First-principles data

Pb2HfTiO6 (space group P4mm)
functional: DFT-PBEsol
remark: without LO-TO splitting
highest phonon wavenumber at q = 0 (without LO–TO splitting): 771 1/cm

orthorhombic ordered Mg0.875Zn0.125O (space group Cmmm, No. 65)
functional: DFT-PBEsol
lattice constant a: 5.964 Å
length of lattice vector b: 8.438 Å
lattice constant c: 5.964 Å
volumetric mass density: 4.022 g/cc
⟨dNN⟩: 2.096 Å

diamond-cubic germanium (space group Fd-3m, No. 227)
functional: DFT-PBE
Hill shear modulus: 44.76 GPa
E_Hill: 107.4 GPa
C11: 104.4 GPa
C12: 37.24 GPa
C44: 54.26 GPa
Hill-averaged Poisson ratio: 0.200
experiment: shear modulus = 52 GPa (300 K, sqrt(C44(C11-C12)/2) from single-crystal constants), Young's modulus = 137.1 GPa (diamond, single crystal, in the (111) plane), C11 = 129 GPa (cubic, single crystal, 298 K), C12 = 47.9 GPa (single crystal, 293 K, ultrasonic), C44 = 67.1 GPa (at room temperature, by ultrasonic waves, on a single crystal), Poisson's ratio = 0.28

trigonal lanthanum yttrium oxide (LaYO3) (space group P3m1, No. 156)
functional: DFT-r2SCAN
remark: without LO-TO splitting
highest phonon wavenumber at q = 0 (without LO–TO splitting): 492 1/cm

Sr7CaHf8O24 (space group Pm-3m)
functional: DFT-PBE
CBM effective mass: 0.49 m₀

Mo3InTe3 (space group P63/m)
functional: PET-OMAD-S (machine-learned potential)
lowest zone-centre optic mode frequency (negative when imaginary): 36.08 1/cm

trigonal Ge3Si2C (space group P3m1, No. 156)
functional: DFT (LDA)
remark: doubtful: it includes the strain energy of another functional's geometry
formation energy: 0.4 eV/atom

orthorhombic zinc silicate (Zn2SiO4) (space group Pbam, No. 55)
functional: DFT-PBEsol
average volume per atom: 9 Å³/atom
experiment: Zn2SiO4 (R-3): volume = 12.46 Å³/atom (diffraction)

NbTeF2 (space group P4/mmm)
functional: DFT-PBE
electronic density of states near the Fermi level (within about 0.2 eV): 0.568 states/eV per atom
⟨vF⟩: 4.590 10⁵ m/s
Hill shear modulus: 34.32 GPa
E_Hill: 90.34 GPa
C11: 195.9 GPa
C12: 18.70 GPa

cubic Mn8RuZn7Bi8 (space group Fm-3m, No. 225)
functional: DFT-PBE
average volume per atom: 20 Å³/atom

orthorhombic Ni4As3Bi (space group Pmm2, No. 25), -1% uniaxial strain parallel to [100]
functional: DFT-PBE
lattice constant a: 3.720 Å
length of lattice vector b: 5.146 Å
lattice constant c: 6.649 Å
volumetric mass density: 8.721 g/cc
⟨dNN⟩: 2.457 Å
minimum first-shell coordination distance d_min of As: 2.400 Å

rhombohedral Ga6AlN3As4 (space group R3m, No. 160), (0001)-plane biaxial strain: +2%
functional: r2SCAN+D3(BJ)
average volume per atom: 18 Å³/atom